Simulation summary

Na$_{2}$O (Pn$\bar{3}$m) | DFT (PBE) | average volume per atom 21.6 Å^3/atom [experimental value: Na2O (Fm-3m): volume 14.25 Å³/atom (diffraction)]